Calculated properties

When Al2PNbO8 [Cmmm] is calculated with PBEsol (remark: without LO-TO splitting), the ω_max(Γ) is 896 cm-1. When HfTa2V3N6 [P-6m2] is calculated with r2SCAN, the ρph(300 K) in the ab plane is 27.84 micro-ohm cm, the EPC constant λ is 0.257 and the electron MFP at 300 K is 6.543 nm. We ran DSH+SOC on Sr2AlNbO6 [I4/m] (+1.2% uniaxial strain along [110]) and found that its computed VBM–CBM gap is 5.74 eV. We ran MACE-MPA-0+D3(BJ) (machine-learned potential) on MgGeAs2O8 [C2/m] and found that its shear modulus (VRH average) is 55.92 GPa, its VRH-averaged elastic modulus E is 136.2 GPa, its isotropic Poisson ratio (VRH) is 0.217, its isotropic aggregate VP is 5.869 km s⁻¹, its vt (polycrystal) is 3.526 km s⁻¹ and its Debye characteristic temperature from elastic data is 514.0 K. When MgZn3Se4 [P-43m] is calculated with r²SCAN-L, the average volume per atom is 23.6 A^3/atom. We ran RPA@PBEsol on MoCu3 [Fm-3m] (remark: doubtful: it includes the strain energy of another functional's geometry) and found that its E_f is 0.34 eV atom⁻¹. We ran PET-OMAD-S (machine-learned potential) on Ga3AlPAs3 [R3m] (under biaxial strain of +2.4% in the (11-20) plane) and found that its frequency of the lowest Γ-point optical mode (negative values denote imaginary frequencies) is 48.99 cm-1. When PbGe2SeTe2 [P3m1] is calculated with vdW-DF2, the average volume per atom is 33.9 A^3/atom. In the lab, MnB2 (P6/mmm) shows a saturation moment per atom of 0.0833 μB (AlB2 type, bulk magnetic measurements). We ran MN15-L on AlB2-type MnB2 [P6/mmm] and found that its net magnetic moment μ is 0.00 μB per atom. We ran HSE06+D3(BJ) on Si2S3Se [P1] and found that its average volume per atom is 24.1 A^3/atom. We ran PBEsol on Ti3Mo3Ge2Si [P-62m] and found that its frequency of the lowest Γ-point optical mode (negative values denote imaginary frequencies) is 128.6 cm-1. When TaCoSi [Cmcm] is calculated with r2SCAN, the E_f is -0.60 eV atom⁻¹. When Na2Ag3Br5 [C2/m] is calculated with PBEsol, the K0 is 37 GPa. When BaAg2GeSi [Fmm2] is calculated with PET-OMAD-S (machine-learned potential), the average volume per atom is 21.5 A^3/atom. We ran HSE06+D3 on BCl3 [P63/m] and found that its frequency of the lowest Γ-point optical mode (negative values denote imaginary frequencies) is 30.05 cm-1. When HgYOSe [C2] (at the lattice parameters of HgBiOSe) is calculated with HSE06, the computed VBM–CBM gap is 2.31 eV. In experiments on unstrained ZnSnO3 (R-3), the band gap is 3.7 eV (powder, optical absorption). We ran HSE06 on ilmenite-type ZnSnO3 [R-3] (under biaxial strain of -1.5% in the (0001) plane) and found that its computed VBM–CBM gap is 3.51 eV. When Zn5S2Te3 [Imm2] is calculated with HSE06, the highest Γ-point phonon frequency of the simulation cell is 296.3 cm-1. We ran MACE-MPA-0 (machine-learned potential) on Na2TlNbO4 [I-42m] (under biaxial strain of -1% in the (001) plane) (remark: doubtful: it relaxed to a cell whose proportions differ from the given one's by over 8%) and found that its strain energy per atom is 0.093 meV/atom and its average in-plane stress (tensile positive) is -0.091 GPa. We ran PBEsol on Ti2MoNi [P4/mmm] (remark: without LO-TO splitting) and found that its ω_max(Γ) is 309 cm-1. We ran HSE12 on Mg2SrO3 [P-3m1] and found that its computed minimum direct band gap is 5.621 eV. We ran optB88-vdW on SrCaS6 [P-4] and found that its average volume per atom is 21.4 A^3/atom. We ran HISS on ZrV2Mo3 [P2/m] and found that its density of electronic states g(E) within roughly 0.4 eV on either side of the Fermi level is 0.729 states/eV per atom. We ran r2SCAN on Ti2TaSb [P4/mmm] and found that its volumetric mass density is 9.204 g/cc, its mean NN distance is 2.865 angstrom, its a is 3.463 angstrom, its c is 5.992 angstrom and its average nearest-neighbor distance at the 10-coordinate Ta site is 2.886 angstrom. We ran r2SCAN on PtCo3Ge2 [P4mm] and found that its density of electronic states g(E) within roughly 0.4 eV on either side of the Fermi level is 0.679 states/eV per atom, its spin polarisation in the vicinity of the Fermi level is -61.04 % and its highest spin magnetic moment among all atomic sites is 1.819 μ_B. When LiLuPdSn [F-43m] (at the lattice parameters of LiLuNiSn) is calculated with PBEsol, the computed VBM–CBM gap is 0.56 eV. We ran MACE-MPA-0+D3(BJ) (machine-learned potential) on LiGaSTe [Cc] and found that its K0 is 39 GPa. When Rb2BaThS4 [P2/m] is calculated with r2SCAN, the frequency of the lowest Γ-point optical mode (negative values denote imaginary frequencies) is 44.18 cm-1, the average electronic part of the relative permittivity is 4.066 and the polarization-averaged long-wavelength refractive index is 2.016. When Rb4AuBr3 [Cmmm] is calculated with r²SCAN+D4, the average volume per atom is 41.2 A^3/atom. We ran PET-MAD-S 1.6 (machine-learned potential) on TlAgSe [P4/nmm] and found that its frequency of the lowest Γ-point optical mode (negative values denote imaginary frequencies) is 27.01 cm-1. We ran HSE06+D3(BJ) on Nb2CSe2 [C2/m] and found that its average volume per atom is 16.2 A^3/atom. When Hf2ZrTi6CN2 [Cm] is calculated with HSE06, the E_f is -0.90 eV atom⁻¹.